At the PBEsol level, Co3Zr3Ge2Si [P-62m, hexagonal] shows a ρ of 7.789 g/cm^3, an average distance from each atom to its closest neighbor of 2.513 angstrom, a lattice parameter a of 6.354 angstrom, a length of lattice vector c of 3.803 angstrom and a mean distance between the zirconium site and the 15 closest atoms of 2.963 angstrom. According to MACE-MPA-0 (machine-learned potential), HfTiNb2N4 [P2/m] (+1.5% biaxial strain in the (001) plane) has an E_strain of 4.487 meV per atom and a ⟨σ∥⟩ (tension positive) of 4.247 GPa. At the r2SCAN+rVV10 level, In3Sc2Y3N8 [Cm, monoclinic] shows a mean atomic volume of 13.1 Å3/atom. According to MS2, β-NaFeO2-type magnesium silicon nitride has a harmonic mean of the directional hole effective masses of 1.422 m₀. According to PBE, ordered Sn0.5Ge0.5 [I-4m2, tetragonal] (+1% equibiaxial strain in (110)) has a computed band gap of 0.00 eV. According to TPSS, HfSr2GeO6 [Fm-3m, cubic] (at 5 GPa) has a mean atomic volume of 12.1 Å3/atom. At the PET-OMat-S (machine-learned potential) level, IrCo6 [P-3m1, trigonal] shows a mean atomic volume of 11.6 Å3/atom. According to r²SCAN, PbZn [Pmma, orthorhombic] has a mean atomic volume of 24.5 Å3/atom. According to LDA, Sb2Te3 [R-3m] has a G_VRH of 28.04 GPa, an E_Hill of 70.04 GPa, a single-crystal elastic constant C11 of 88.43 GPa, a single-crystal elastic constant C12 of 23.30 GPa, a single-crystal elastic constant C13 of 33.85 GPa and a single-crystal elastic constant C33 of 61.81 GPa. Measurements on Sb2Te3 (R-3m) find a shear modulus of 18 GPa (polycrystal, 300 K, resonant ultrasound) and a Young's modulus of 45 GPa (polycrystal, 300 K, resonant ultrasound). According to PET-MAD-S 1.6 (machine-learned potential), TiWO4 [Pmn2_1, orthorhombic] has a mean atomic volume of 10.8 Å3/atom. At the r²SCAN level, ordered SrZr0.25Ti0.75O3 [Pmmm, orthorhombic] (at 6 GPa) shows a computed band gap of 2.57 eV. According to HSE06@PBE, calcite-type cadmium carbonate ((0001)-plane biaxial strain: +4.5%, cell clamped out of plane) has a computed smallest direct gap of 4.947 eV. At the PBEsol level, Si2VMo2N5 [R3m, rhombohedral] shows a ΔEf of -0.60 eV/atom. At the LDA (VWN) level, hcp cobalt [P6_3/mmc, hexagonal] shows a net magnetic moment μ of 1.53 μB per atom. Experimentally, Co (P63/mmc) has a saturation moment per atom of 1.715 μB (extrapolated to 0 K). At the r²SCAN level, ilmenite-type nickel titanate shows a maximum spin magnetic moment on a single atom of 1.670 Bohr magnetons. Experimentally, it has an ordered moment of 2.25 μB (ilmenite, for Ni). According to PBEsol, PtCoRuSi6 [P3m1, trigonal] has a lattice parameter a of 3.867 angstrom, a length of lattice vector c of 9.977 angstrom, a ρ of 6.730 g/cm^3 and an average distance from each atom to its closest neighbor of 2.345 angstrom. According to PBEsol, LaCuOSe (lanthanum copper oxyselenide) [P4/nmm, tetragonal] (+1% equibiaxial strain in (001)) has a mean atomic volume of 17.6 Å3/atom. As measured, unstrained LaCuOSe (P4/nmm) has a volume of 18.19 Å³/atom (diffraction). At the PBEsol level, Si2TaGeO8 [Pmm2, orthorhombic] shows a ρ of 5.576 g/cm^3, an average distance from each atom to its closest neighbor of 1.810 angstrom, a lattice parameter a of 2.796 angstrom, a unit-cell edge length b of 3.586 angstrom, a length of lattice vector c of 13.00 angstrom and a mean distance between the silicon site and the 4 closest atoms of 1.772 angstrom. According to PBEsol, GaInS3 [C2/m, monoclinic] has a G_VRH of 20.04 GPa, an E_Hill of 54.38 GPa, a ν (Hill average) of 0.356, a vL (polycrystal) of 4.500 km/s and a vt (polycrystal) of 2.125 km/s. According to MACE-MPA-0 (machine-learned potential), Ta3CaPb2O9 [P4/mmm, tetragonal] has a G_VRH of 64.93 GPa, an E_Hill of 173.9 GPa, a single-crystal elastic constant C11 of 317.9 GPa, a single-crystal elastic constant C12 of 114.1 GPa, a single-crystal elastic constant C13 of 108.2 GPa and a single-crystal elastic constant C33 of 321.2 GPa. At the HSE06@PBE level, TaO2F (tantalum dioxyfluoride) [P4/mmm, tetragonal] (uniaxial ε_[001] = -3.6%, ε⊥ = 0) shows a computed band gap of 3.33 eV. In the lab, unstrained TaO2F (perovskite-type with empty A site, Pm-3m) shows a band gap of 4.1 eV (powder, diffuse reflectance). According to HSE06@PBE, a sheet of GeSb2Se2Te2 (remark: doubtful) has a VBM depth below vacuum of 6.04 eV. According to PBEsol, LiAgH2O2 [Pma2] (at 6 GPa) (remark: doubtful) has a computed band gap of 1.12 eV. At the PBEsol level, BeSe (beryllium selenide) [Fm-3m, cubic] shows a mean atomic volume of 14.5 Å3/atom. At the r²SCAN level, ordered Sn0.5Si0.5O2 [Cc, monoclinic] (uniaxial ε_[100] = -1.5%, ε⊥ = 0) shows a computed smallest direct gap of 3.516 eV. According to SevenNet-l3i5 (machine-learned potential), L21 AlFe2V ((110)-plane biaxial strain: +2%, cell clamped out of plane) has a lowest Γ-point phonon frequency excluding acoustic modes (imaginary reported as negative) of 191.8 cm-1. At the rev-vdW-DF2 level, WNbTe4 [P-6m2, hexagonal] (-1% equibiaxial strain in (0001)) shows a lattice parameter a of 3.565 angstrom, a length of lattice vector c of 14.00 angstrom, a ρ of 8.485 g/cm^3, an average distance from each atom to its closest neighbor of 2.765 angstrom, a shortest W–neighbor distance in the first coordination shell of 2.742 angstrom and a maximum distance from W to its first-shell neighbors of 2.742 angstrom. According to PBE, ordered Mg0.25Zn0.75S [P3m1, trigonal] has a ΔEf of -0.97 eV/atom. According to AM05, SnSi4Ge5 [R3m] (+2% biaxial strain in the (0001) plane) has a mean density of states in a window of roughly ±0.2 eV centred on EF of 0.029 states/eV per atom. According to r²SCAN, In2Ga2AlP5 [R3m] has an effective mass of electrons of 0.13 m₀. At the PBEsol level, Ni6AuHg [P-6m2] shows a mean atomic volume of 12.3 Å3/atom. According to PBE, PbCd3S3Se [P3m1, trigonal] (at the lattice parameters of Cd3HgS3Se) has a computed smallest direct gap of 1.394 eV.